pyrophanite (MnTiO3) [R-3] by HSE06 hybrid DFT => highest phonon at Γ with LO-TO splitting 768 cm⁻¹
MnI2 [P-3m1] by r2SCAN+U+rVV10 => volume 33.9 Å³ per atom
Pt2Al3 [P-3m1] by PET-MAD (a learned potential that was trained on r2SCAN), at its own relaxed structure and not DFT's => formation energy -1.07 eV per atom [experiment: formation enthalpy = -475 kJ/mol (quoted from the de Boer and Pretorius compilations)]
perovskite ScGdO3 by revPBE (remark: in its own antiferromagnetic order) => net magnetic moment 0.00 μB per atom